According to PBE, orthorhombic TiGeSi [Fdd2] has a lattice constant a of 4.939 Å, a lattice constant b of 8.703 Å, a lattice constant c of 8.468 Å, a density of 5.423 g/cm³, a mean distance to the nearest neighbour of 2.596 Å and a shortest distance between two atoms of 2.596 Å.
At the r2SCAN+rVV10 level, hcp magnesium metal [P63/mmc] shows a volume of 22.3 Å³/atom. Measurements on Mg (P63/mmc) find a volume of 23.79 Å³/atom (diffraction).